DFT results

Q: What does PET-OMAD-S (machine-learned potential) give for Al2Ge2Sr3 [Immm, #71] (-2.25% biaxial strain parallel to (100))?
A: The V/N is 26.5 Å³ per atom.

Q: What does DFT (r2SCAN) give for Mo2C [Pbcn] (+1.5% biaxial strain in the (100) plane)?
A: The maximum distance from C to its first-shell neighbors is 2.145 Å and the strain perpendicular to the (100) plane is -1.362 %.

Task: estimate the DFT (PBEsol) result for CoCu [P-3m1, #164].
Answer: heat of formation 0.05 eV/atom

Q: What does r2SCAN+D3(BJ) give for AsO [C2/c, #15] (at p = 3 GPa)?
A: The theoretical lowest direct band-gap energy E_dir is 1.756 eV.

Task: estimate the r2SCAN+rVV10 result for Mn2V2W [R-3m, #166] (remark: doubtful: a missing or small moment may come from starting with too little spin, or none).
Answer: V/N 12.5 Å³ per atom

Q: What does OFR2 give for hcp Al [P63/mmc] (+1.6% uniaxial strain along [0001]) (remark: doubtful: the k-mesh, or the interpolation on it, may be too coarse)?
A: The V/N is 16.1 Å³ per atom.
Experiment gives unstrained Al (Fm-3m) a volume of 16.41 Å³/atom (diffraction).

Task: estimate the MACE-MPA-0 (machine-learned potential) result for AuNaSe [Cmme, #67].
Answer: V/N 26.9 Å³ per atom

Q: What does DFT (r2SCAN) give for CoAsO4 [Pnc2] (remark: doubtful: it includes the strain energy of another functional's geometry)?
A: The energy per atom referenced to the P2/m structure is -17.17 meV/atom.